Calculated properties

Q: What does r²SCAN give for ordered Cd0.5Zn0.5Te (Pna21)?
A: The lattice constant a is 7.719 Å, the lattice constant b is 8.956 Å, the lattice constant c is 7.344 Å, the density is 5.664 g/cm³, the mean distance to the nearest neighbour is 2.693 Å and the shortest distance from Cd to its first shell of neighbours is 2.833 Å.

In experiments on unstrained MnAl (τ (L1_0), P4/mmm), the density is 5.2 g/cm³. In experiments on unstrained MnAl (τ, tetragonally distorted CsCl type, P4/mmm), a = 2.77, c = 3.54 Å.
Q: What does PBEsol give for MnAl (P4/mmm) (-0.75% uniaxial strain along [001])?
A: The lattice constant a is 2.733 Å, the lattice constant c is 3.411 Å, the density is 5.337 g/cm³, the mean distance to the nearest neighbour is 2.578 Å, the shortest distance from Mn to its first shell of neighbours is 2.578 Å and the longest distance from Mn to its first shell of neighbours is 2.733 Å.

When unstrained WTe2 (Pmn21) is measured, the density is 9.43 g/cm³.
Task: estimate the r2SCAN+rVV10 result for WTe2 (P-6m2) (-0.5% biaxial strain in the (0001) plane).
Answer: lattice constant a 3.531 Å, lattice constant c 29.07 Å, density 9.291 g/cm³, mean distance to the nearest neighbour 2.723 Å, shortest distance from W to its first shell of neighbours 2.723 Å and longest distance from W to its first shell of neighbours 2.724 Å

Task: estimate the HSE06 result for Al6NP4As (P3m1) (at 8 GPa).
Answer: lattice constant a 3.674 Å, lattice constant c 18.18 Å, density 2.928 g/cm³, mean distance to the nearest neighbour 2.205 Å, shortest distance from Al to its first shell of neighbours 1.856 Å and longest distance from Al to its first shell of neighbours 2.363 Å

Task: estimate the r²SCAN result for Sn6S2PoTe3 (C2/m) (+2.25% uniaxial strain along [010]).
Answer: lattice constant a 7.521 Å, lattice constant b 13.79 Å, lattice constant c 7.589 Å, density 6.177 g/cm³, mean distance to the nearest neighbour 2.920 Å and shortest distance from Po to its first shell of neighbours 3.198 Å

Task: estimate the r²SCAN result for In5GaSb6 (P3m1) (at 8 GPa).
Answer: lattice constant a 4.369 Å, lattice constant c 21.75 Å, density 6.349 g/cm³, mean distance to the nearest neighbour 2.675 Å, shortest distance from Ga to its first shell of neighbours 2.571 Å and longest distance from Ga to its first shell of neighbours 2.628 Å

Q: What does r²SCAN give for BaSrRhGe (R3m) (-3% biaxial strain in the (0001) plane)?
A: The lattice constant a is 4.214 Å, the lattice constant c is 26.11 Å, the density is 4.969 g/cm³, the mean distance to the nearest neighbour is 2.847 Å, the shortest distance from Ge to its first shell of neighbours is 2.434 Å and the longest distance from Ge to its first shell of neighbours is 2.434 Å.

Experimentally, V2O5 (P21/m) has a = 7.102, b = 3.567, c = 6.274 Å (powder X-ray diffraction, on the paper's own axes). Experimentally, V2O5 (α, Pmmn) has a density of 3.4 g/cm³.
Q: What does r2SCAN+D3(BJ) give for β-V2O5 (P21/m)?
A: The lattice constant a is 6.257 Å, the lattice constant b is 3.549 Å, the lattice constant c is 7.042 Å, the density is 3.863 g/cm³, the mean distance to the nearest neighbour is 1.698 Å and the β of the conventional cell is 90.32 °.

Task: estimate the r²SCAN result for AgCuHgSnS4 (I-4).
Answer: lattice constant a 5.738 Å, lattice constant c 11.14 Å, density 5.604 g/cm³ and mean distance to the nearest neighbour 2.378 Å

Q: What does r²SCAN give for ordered InAs0.375Sb0.625 (C222) (-0.8% uniaxial strain along [100])?
A: The lattice constant a is 3.190 Å, the lattice constant b is 8.015 Å, the lattice constant c is 32.17 Å, the density is 7.075 g/cm³, the mean distance to the nearest neighbour is 2.925 Å and the shortest distance from As to its first shell of neighbours is 2.811 Å.

As measured, TiCo (Pm-3m) has a = 2.986 Å (CsCl type).
Task: estimate the PBEsol result for TiCo (Pm-3m).
Answer: lattice constant a 2.940 Å, density 6.978 g/cm³, mean distance to the nearest neighbour 2.546 Å, shortest distance from Co to its first shell of neighbours 2.546 Å and longest distance from Co to its first shell of neighbours 2.546 Å

Q: What does HSE06+D3 give for AgAuCl4 (C2/m) (+3% uniaxial strain along [001])?
A: The lattice constant a is 7.436 Å, the lattice constant b is 6.853 Å, the lattice constant c is 7.747 Å, the density is 4.380 g/cm³, the mean distance to the nearest neighbour is 2.342 Å and the shortest distance from Ag to its first shell of neighbours is 2.627 Å.

Q: What does r²SCAN give for RhPdAs (P-62m)?
A: The lattice constant a is 6.448 Å, the lattice constant c is 3.722 Å, the density is 10.56 g/cm³, the mean distance to the nearest neighbour is 2.469 Å, the shortest distance from As to its first shell of neighbours is 2.405 Å and the longest distance from As to its first shell of neighbours is 2.715 Å.

Q: What does PBEsol give for SrPtSbAs (Pm)?
A: The lattice constant a is 4.566 Å, the lattice constant b is 4.798 Å, the lattice constant c is 9.058 Å, the density is 8.290 g/cm³ and the mean distance to the nearest neighbour is 2.751 Å.

Task: estimate the r2SCAN+D3(BJ) result for AuO2F (C2221) (remark: doubtful).
Answer: lattice constant a 6.776 Å and lattice constant b 7.618 Å

Q: What does r²SCAN give for CoNiGe2Si2 (R3m) (at 2.5 GPa)?
A: The lattice constant a is 3.845 Å, the lattice constant c is 19.02 Å, the density is 6.528 g/cm³, the mean distance to the nearest neighbour is 2.304 Å, the shortest distance from Si to its first shell of neighbours is 2.241 Å and the longest distance from Si to its first shell of neighbours is 2.362 Å.

Q: What does PBEsol give for ordered Hf0.25Zr0.5Ti0.25O2 (C222) (-1.5% biaxial strain in the (010) plane)?
A: The lattice constant a is 5.473 Å, the lattice constant b is 10.61 Å, the lattice constant c is 5.479 Å, the density is 5.604 g/cm³, the mean distance to the nearest neighbour is 1.988 Å and the shortest distance from O to its first shell of neighbours is 1.936 Å.

In the lab, Ba3Cr2O8 (R-3m) shows a = 5.73, c = 21.368 Å (hexagonal (rhombohedral) high-temperature phase, 200 K, hexagonal setting, neutron powder diffraction) and a density of 5.25 g/cm³ (hexagonal, 298 K).
Task: estimate the r²SCAN result for Ba3Cr2O8 (R-3m).
Answer: lattice constant a 5.743 Å, lattice constant c 21.38 Å, density 5.253 g/cm³, mean distance to the nearest neighbour 1.919 Å, shortest distance from Ba to its first shell of neighbours 2.618 Å and longest distance from Ba to its first shell of neighbours 2.926 Å

Task: estimate the r²SCAN result for Zr3MoC4 (I4/mmm).
Answer: lattice constant a 4.611 Å, lattice constant c 9.226 Å, density 7.072 g/cm³ and mean distance to the nearest neighbour 2.299 Å

As measured, NbTe2 (distorted 1T (1T') monoclinic, C2/m) has a = 19.39, b = 3.642, c = 9.375 Å (300 K, X-ray diffraction, on the paper's own axes).
Q: What does r²SCAN give for monoclinic NbTe2 (C2/m) (-1% biaxial strain in the (100) plane) (remark: doubtful)?
A: The lattice constant a is 15.16 Å.

In the lab, C30H18 (P21/c) shows a = 9.315, b = 14.983, c = 6.506 Å (single crystal, 100 K, single-crystal diffraction, on the paper's own axes).
Q: What does HSE06+D3 give for C30H18 (P21/c) (at 2 GPa)?
A: The lattice constant a is 9.077 Å, the lattice constant b is 14.35 Å, the lattice constant c is 6.308 Å, the density is 1.559 g/cm³, the mean distance to the nearest neighbour is 1.158 Å and the shortest distance from C to its first shell of neighbours is 1.077 Å.

When CsNpCuS3 (Cmcm) is measured, a = 3.964, b = 15.162, c = 10.203 Å (100 K, diffraction, on the paper's own axes).
Task: estimate the PBEsol result for CsNpCuS3 (Cmcm) (+1% uniaxial strain along [010]).
Answer: lattice constant a 3.916 Å, lattice constant b 15.26 Å, lattice constant c 10.06 Å, density 5.852 g/cm³, mean distance to the nearest neighbour 2.548 Å and shortest distance from S to its first shell of neighbours 2.275 Å

Task: estimate the r²SCAN result for In6NP3As2 (Pm).
Answer: lattice constant a 7.132 Å, lattice constant b 4.117 Å, lattice constant c 10.06 Å, density 5.318 g/cm³, mean distance to the nearest neighbour 2.441 Å and β of the conventional cell 90.43 °

Q: What does r²SCAN give for Au3AgIn5 (I-4m2)?
A: The lattice constant a is 4.636 Å, the lattice constant c is 19.37 Å, the density is 10.15 g/cm³ and the mean distance to the nearest neighbour is 2.802 Å.

Task: estimate the HSE06+D3 result for ordered Ga0.75Al0.25Se0.625S0.375 (P3m1) (-1.5% biaxial strain in the (0001) plane).
Answer: lattice constant a 3.632 Å, lattice constant c 32.74 Å, density 4.278 g/cm³, mean distance to the nearest neighbour 2.389 Å, shortest distance from Ga to its first shell of neighbours 2.347 Å and longest distance from Ga to its first shell of neighbours 2.504 Å

Q: What does PBE+U give for Ni3Fe2VO8 (R-3m)?
A: The lattice constant a is 5.949 Å and the lattice constant c is 14.58 Å.

Task: estimate the r²SCAN result for Sr4GaSi3 (Pmm2) (-0.5% uniaxial strain along [001]).
Answer: lattice constant a 4.149 Å, lattice constant b 4.796 Å, lattice constant c 11.45 Å, density 3.675 g/cm³, mean distance to the nearest neighbour 2.909 Å and shortest distance from Ga to its first shell of neighbours 2.550 Å

As measured, MoSi2 (tetragonal, I4/mmm) has a density of 6.24 g/cm³ (theoretical density).
Task: estimate the r²SCAN result for MoSi2 (Pnma).
Answer: lattice constant a 6.052 Å, lattice constant b 3.335 Å, lattice constant c 8.380 Å, density 5.973 g/cm³ and mean distance to the nearest neighbour 2.497 Å

Q: What does r²SCAN give for Pt7Ni4 (P-1)?
A: The lattice constant a is 4.631 Å, the lattice constant b is 4.709 Å, the lattice constant c is 7.164 Å, the density is 17.33 g/cm³ and the mean distance to the nearest neighbour is 2.650 Å.

Task: estimate the r²SCAN result for Pd2NiSn4 (R-3m) (+3% uniaxial strain along [1-100]).
Answer: lattice constant a 4.288 Å, density 8.693 g/cm³, mean distance to the nearest neighbour 2.640 Å and mean transverse strain -1.114 %

Q: What does r²SCAN give for RuPdGe2Si2 (R-3m)?
A: The lattice constant a is 4.099 Å, the lattice constant c is 20.26 Å, the density is 6.911 g/cm³ and the mean distance to the nearest neighbour is 2.502 Å.

Q: What does r²SCAN give for L12 VPd3?
A: The lattice constant a is 3.877 Å, the density is 10.55 g/cm³, the mean distance to the nearest neighbour is 2.741 Å, the shortest distance from Pd to its first shell of neighbours is 2.741 Å and the longest distance from Pd to its first shell of neighbours is 2.741 Å.